Computed values

revTPSS gives Cu3SbS4 (space group P-43m) a mean atomic volume of 20 A^3/atom. When Cu3SbS4 (I-42m) is measured, the volume is 19.55 Å³/atom (diffraction). r2SCAN predicts that LuCu2Si (space group Cmcm) (+2% biaxial strain in the (100) plane) has a longest Lu–neighbour distance in the first coordination sphere of 3.170 Å and a strain perpendicular to the (100) plane of -1.572 %. PBEsol gives Al2BeSiN4 (space group I-42m) a static dielectric constant κ of 9. PBEsol gives Ni6Pt6CoFe (space group Cm) a mean atomic volume of 13 A^3/atom. MACE-MPA-0 (machine-learned potential) gives CuNb (space group P4/mmm) a ΔEf of 0.1 eV/atom. HSE06 gives ZrUCsTe5 (space group Pmma) a calculated bandgap energy of 0.0 eV. HSE06 predicts that Cd3Zn2Se3TeS (space group Cm) has a lattice parameter along the a axis of 22.27 Å, a length of lattice vector b of 4.214 Å, a unit cell dimension c of 5.931 Å, a mass density of 5.350 g/cc, an average nearest-neighbor distance ⟨dNN⟩ of 2.527 Å and an angle β between the conventional lattice vectors a and c of 105.4 degrees. MACE-MPA-0 (machine-learned potential) gives antifluorite Li2S (space group Fm-3m) a shear modulus (VRH average) of 31.60 GPa, an aggregate Young's modulus Y (VRH) of 74.36 GPa, a C11 of 78.07 GPa, a C12 of 18.46 GPa, a C44 of 32.85 GPa and an isotropic Poisson ratio (VRH) of 0.177. r2SCAN predicts that FePdOTe (space group Pmmn) (up-up-down-down antiferromagnetic order) has a calculated bandgap energy of 0.0 eV. PBEsol predicts that TiNiCo2 (space group P4/mmm) has a near-Fermi-level density of states (DOS, window half-width ≈ 0.2 eV) of 0.945 states/eV per atom, a mean Fermi velocity ⟨vF⟩ of 2.384 10⁵ m/s, a largest local spin magnetic moment μ_spin of 0.874 μ_B, a spin-orbit-induced magnetic anisotropy energy (positive for an easy axis) of 0.026 meV per atom, a magnetocrystalline anisotropy energy density (positive for an easy axis) of 0.370 MJ/m³ and an orbital moment of the most magnetic element of 0.049 μ_B. r2SCAN predicts that ordered Ta1.5Nb0.5Mo (space group I4/mmm) (+1% (001) biaxial strain) has a strain perpendicular to the (001) plane of -1.012 %. PBEsol gives RhPbO3 (space group P6_3/mmc) (remark: doubtful: two programs disagree under PBEsol) a real part of the complex refractive index at 193 nm of 1.481. r2SCAN gives Zr2Fe2GeSb (space group I-42d) (no spin) a near-Fermi-level density of states (DOS, window half-width ≈ 0.4 eV) of 1.445 states/eV per atom and a relative energy vs. the run started from ferromagnetic order of 561.0 meV per Fe atom. PET-OMat-S+D3(BJ) (machine-learned potential) predicts that V2NaScO7 (space group C2) has a lowest Γ-point phonon frequency excluding acoustic modes (imaginary reported as negative) of 15.41 cm^-1. PET-MAD-S 1.6 (machine-learned potential) gives Si (space group I4/mmm) a shear modulus (VRH average) of 23.70 GPa, an aggregate Young's modulus Y (VRH) of 66.37 GPa, a C11 of 166.0 GPa, a C12 of 76.36 GPa, a C13 of 77.43 GPa and a C33 of 206.2 GPa. In the lab, Si (Fd-3m) shows a shear modulus of 64 GPa (300 K) and a Young's modulus of 169 GPa (single crystal, bulk crystal). PET-OMAD-S (machine-learned potential) predicts that NaSbSeTe (space group R3m) has a shear modulus (VRH average) of 16.32 GPa, an aggregate Young's modulus Y (VRH) of 41.72 GPa, a C11 of 59.74 GPa, a C12 of 19.73 GPa, a C13 of 21.07 GPa and a C33 of 42.68 GPa. PBEsol predicts that LaZnGa2Al4 (space group P4/mmm) (remark: doubtful) has a near-Fermi-level density of states (DOS, window half-width ≈ 0.2 eV) of 0.341 states/eV per atom. PBEsol gives Ni3CoHf4Ge4 (space group I-42m) (-2% (001) biaxial strain) a mean atomic volume of 15 A^3/atom. HSE06 gives CrK2Se2 (space group Ibam) (remark: not the ground state; doubtful: it relaxed to a cell whose proportions differ from the given one's by over 8%) a mean atomic volume of 32 A^3/atom. WC predicts that CoLuF5 (space group C2/c) has a largest local spin magnetic moment μ_spin of 2.689 μ_B. r2SCAN+rVV10 gives CuSr2TeO6 (space group I4/m) (remark: doubtful: it includes the strain energy of another functional's geometry) a ΔEf of -2.1 eV/atom. r2SCAN gives Ni2PtCoSi4 (space group Pm) (+1% [100] uniaxial strain) a longest Co–neighbour distance in the first coordination sphere of 2.770 Å and an avg. transverse strain εT of -0.373 %. r2SCAN predicts that Ti6SiGe5 (space group C2) has a near-Fermi-level density of states (DOS, window half-width ≈ 0.4 eV) of 0.489 states/eV per atom. PBEsol predicts that SnIn7Ba2 (space group P-4m2) (pressure: 1 GPa) (remark: doubtful) has a near-Fermi-level density of states (DOS, window half-width ≈ 0.2 eV) of 0.278 states/eV per atom.